Computed values

strontium silver germanide Sr2AgGe3 in Fmmm, no. 69, neutral missing Ge atom, Wyckoff position 16n (0.25, 0, 0.08), Ge-rich limit | r2SCAN meta-GGA | defect formation energy: 1.9 eV
strontium copper zinc oxide Sr9Cu2Zn4O14 in C2/m, no. 12 | r2SCAN meta-GGA | mean atomic volume: 15 Å^3/atom [experiment: volume = 15.44 Å³/atom (diffraction)]
Ho2Ni2Pb in Cmmm, (001) surface, ending in 2 Ho over Ni2Pb and, on the other side, ending in Ni2Pb over 2 Ho | r2SCAN meta-GGA | mean E_surf: 1.46 J/m2 | average isotropic surface stress (positive = tensile): 1.0 N/m
Ba2MgMoO6 in Fm-3m, Mg on Mo's site | r²SCAN with HSE06 band edges | unpaired electron number in the q = +1 state: 5 | unpaired electron number in the q = 0 state: 4 | unpaired electron number in the q = -1 state: 3 | unpaired electron number in the q = -2 state: 2 | unpaired electron number in the q = -3 state: 1 | unpaired electron number in the q = -4 state: 0.00